Calculated properties

CoNbTe₂ (P2₁/c) by r2SCAN+rVV10 → V/N 22.8 Å³/atom; vs observed: volume 22.37 Å³/atom (298 K, diffraction)
Ba₄BiInO₈ (Cmmm) by DFT (r2SCAN) → V/N 17.3 Å³/atom
DyAgSi (P6̄2m) by DFT (r2SCAN) → V/N 19.8 Å³/atom
Ag₂InGaTe₄ (I4̄), (211) surface plane by DFT (r2SCAN) → E_surf 0.38 J/m2
3R-copper(I) aluminate by DD-RSH-CAM with spin-orbit coupling → theoretical DD-RSH-CAM minimum direct gap minus fundamental gap 0.89 eV
copper zinc tin sulphide (I4̄) by DFT (r2SCAN) → electronic contribution to the dielectric constant from r2SCAN 9.20; vs observed: electronic permittivity 6.95 (Sellmeier extrapolation to infinite wavelength, spectroscopic ellipsometry)
Ga₄Cr₂O₉ (P3̄c1) by r2SCAN+U → net spin moment 0.00 μB per atom
Rb2CO3 (P21/c) by hybrid DFT (HSE06) → theoretical Eg^dir 5.29 eV, theoretical band gap with SOC 5.29 eV
Zn2Si2SbAs3 (C2), start: r²SCAN by G0W0 from r2SCAN → min. Eg^dir (G0W0, r2SCAN start) 1.50 eV, lowest direct bandgap relative to the fundamental bandgap (one-shot GW from r2SCAN) 0.00 eV
Y2Rh2In (Immm) by DFT (r2SCAN) → net spin moment 0.00 μB per atom
Ag₂CdSiS₄ (I4̄2m) by hybrid DFT (HSE06) → theoretical bandgap energy 2.15 eV; vs observed: Ag2CdSiS4 (Pmn21): band gap 2.56 eV (powder, diffuse reflectance)
orthorhombic VIr by DFT (r2SCAN) (remark: the magnetic order is undecided) → site magnetic moment (max.) 0.28 μ_B, saturation magnetic polarisation Js 0.00 T, magnitude of the spin polarization at the Fermi level 0.00 %, energy of the lowest non-ferromagnetic order relative to the ferromagnetic state -1 meV per magnetic atom
Rb₂TiW₃O₁₂ (R3̄m) by DFT (r2SCAN) → electronic contribution to the dielectric constant from r2SCAN 5.19
Mn₃ZnN antiperovskite by r2SCAN+rVV10 → V/N 12.2 Å³/atom; vs observed: volume 11.88 Å³/atom (diffraction)
TaIr (Pmma) by DFT (r2SCAN) → V/N 15.8 Å³/atom; vs observed: volume 15.47 Å³/atom (diffraction)
NdMn4Si2 (P42/mnm) by DFT (r2SCAN) (remark: 4f moments left out) → site magnetic moment (max.) 3.59 μ_B, saturation magnetic polarisation Js 0.00 T, magnitude of the spin polarization at the Fermi level 0.00 %, energy of the lowest non-ferromagnetic order relative to the ferromagnetic state -208 meV per magnetic atom
Pr₇YNi₈Bi₈ (F4̄3m) by hybrid DFT (HSE06) (remark: 4f moments left out) → net spin moment 0.00 μB per atom
Ruddlesden-Popper SrLa₂Al₂O₇ (I4/mmm) by DFT (r2SCAN) → D_calc 6.09 g/cm³, E_coh 6.57 eV per atom
FeRu₁₆Si₁₅ (Fm3̄m) by DFT (r2SCAN) → ΔHf -0.63 eV per atom
AuTaS₂ (P6̄m2) by DFT (r2SCAN) → net spin moment 0.00 μB per atom
YZnAl (P6₃/mmc) by DFT (r2SCAN) → modulus of rigidity (G) 59 GPa, Young's modulus E 140 GPa
La₂CdO₄ (C2/m) by the study of doping limits (r2SCAN, against HSE06's band edges) → n-type doping limit below the conduction band minimum 0.87 eV, lowest Fermi level attainable by p-type doping, referenced to the VBM 1.07 eV
Hf₃SnC (Cmcm) by DFT (r2SCAN) → net spin moment 0.00 μB per atom
Pt₃In₂Bi (Cmcm) by r2SCAN+rVV10 → modulus of rigidity (G) 38 GPa, Young's modulus E 104 GPa
Pd3Se4 (R-3m), (0001) surface by vdW-DF-cx → E_surf 0.39 J/m2
MgTi₂N₃ (Pnma), (101) surface plane by DFT (r2SCAN) → WF 2.69 eV
CuAuS (Cmme) by DFT (r2SCAN) → ΔHf -0.12 eV per atom
Fe₂CoGa₄ (C2/m) by DFT (r2SCAN) → ΔHf -0.03 eV per atom
LaFeAsO (P4/nmm) by DFT (r2SCAN) → D_calc 6.48 g/cm³, E_compound − E_competing phases -93 meV per atom, E_coh 5.59 eV per atom
GdHf2N3 (P-3m1), neutral N vacancy by DFT (r2SCAN) → change in total supercell magnetisation on introducing a vacancy 0.01 μ_B
BaNd₄Se₆ (Cmcm) by r2SCAN+rVV10 → bulk modulus B0 59 GPa
ZrOsSi (P-62m) by DFT (r2SCAN) → D_calc 10.76 g/cm³, E_compound − E_competing phases 14 meV per atom, E_coh 7.06 eV per atom, total density of states (TDOS) at EF 0.44 per eV per atom